Calculated properties

Formula, Space group, Case, Functional, Remark, Result, observed
Mg2MnIBr5, Cm, spins ferromagnetic, r²SCAN, -, maximum local spin moment 4.595 Bohr magnetons, -
InNiF6, R-3, ferromagnetic (10-10) sheets with alternating magnetization, GGA-PBEsol, -, maximum local spin moment 0.789 Bohr magnetons; ΔE relative to the ferromagnetic (FM) start 9.10 meV per Ni atom, -
Li4NpO5, I4/m, -, PBEsol+U, -, maximum local spin moment 0.990 Bohr magnetons, -
SrV10O15, Cmce, +2% uniaxial strain along [010], HSE, doubtful, maximum local spin moment 1.842 Bohr magnetons, -
Cu2CoSnS4, Fmm2, "-3% uniaxial strain along [010], other dimensions held", GGA-PBEsol, -, maximum local spin moment 1.789 Bohr magnetons; strain energy 7.664 meV atom⁻¹; uniaxial tensile stress (negative in compression) -4.190 GPa, -
AgFe2SbTe4, Aem2, -2.4% biaxial strain in the (001) plane, r²SCAN, doubtful: it relaxed to a cell whose proportions differ from the given one's by over 8%, maximum local spin moment 3.269 Bohr magnetons; strain energy 3.280 meV atom⁻¹; mean in-plane stress (negative in compression) -0.775 GPa, -
Cd2CrAl3O8, R-3m, -, r²SCAN, -, maximum local spin moment 2.901 Bohr magnetons, -
Cu2MoCl6, R-3, +0.75% biaxial strain in the (0001) plane, HSE06+D3(BJ), -, maximum local spin moment 1.783 Bohr magnetons, -
Pu2O3, P-3m1, +2.4% uniaxial strain along [11-20], GGA-PBEsol, -, maximum local spin moment 4.185 Bohr magnetons; strain energy 2.723 meV atom⁻¹; uniaxial tensile stress (negative in compression) 2.571 GPa, "unstrained Pu2O3 (β, hexagonal La2O3 type, P-3m1): ordered moment 0.85 μB (for Pu)"
CdFeC2O6, R-3, in the ferromagnetic phase, WC, -, maximum local spin moment 3.595 Bohr magnetons, -
PuSi2, Cmmm, -, GGA-PBEsol, -, maximum local spin moment 4.745 Bohr magnetons, -
Fe4Sb5O13, P-1, -, GGA-PBEsol, not the ground state, maximum local spin moment 3.823 Bohr magnetons, -
MnAc2O4, I4/mmm, -, HSE, -, maximum local spin moment 4.305 Bohr magnetons, -
AuCrTe2, Cm, -, HSE, not the ground state, maximum local spin moment 3.397 Bohr magnetons, -
Ba6Ni5O15, R32, "ε_biax = +2% in the (10-10) plane, all other strains zero", HSE, -, maximum local spin moment 1.706 Bohr magnetons, -
MgMnF6, P312, -, AM05, -, maximum local spin moment 2.652 Bohr magnetons, -
C4H12Br4FeP, F-43m, -, HSE06+D3, -, maximum local spin moment 3.949 Bohr magnetons, -
MnS6F2, C2/m, "-3.6% biaxial strain in the (010) plane, other dimensions held", r2SCAN+rVV10, -, maximum local spin moment 4.521 Bohr magnetons; strain energy 19.16 meV atom⁻¹; mean in-plane stress (negative in compression) -4.805 GPa, -
Y2ZnMnO6, C2/m, ferromagnetic (010) sheets with alternating magnetization, GGA-PBEsol, -, maximum local spin moment 2.389 Bohr magnetons; total energy relative to the ferromagnetically initialized calculation 4.32 meV per Mn atom, -
Mg2CoPN4, I-42m, -, vdW-DF-C09, -, maximum local spin moment 2.349 Bohr magnetons, -
VGeO4, Pmmm, -, HSE, -, maximum local spin moment 0.893 Bohr magnetons, -
CuAu-I-type PtMn, -, "ε_biax = +3% in the (100) plane, all other strains zero", r²SCAN, -, maximum local spin moment 4.223 Bohr magnetons; strain energy 31.73 meV atom⁻¹; mean in-plane stress (negative in compression) 10.57 GPa, "unstrained PtMn (P4/mmm): ordered moment 4.3 μB (powder, for Mn, 295 K, neutron diffraction)"
FeBi2F8, C2/m, under biaxial strain of +1.5% in the (001) plane, r2SCAN0, -, maximum local spin moment 3.634 Bohr magnetons, -
MgV2O4, I41/amd, at 10 GPa, SCAN, -, maximum local spin moment 1.730 Bohr magnetons, "MgV2O4 (I41/amd) at ambient pressure: ordered moment 0.7 μB (for V, neutron diffraction)"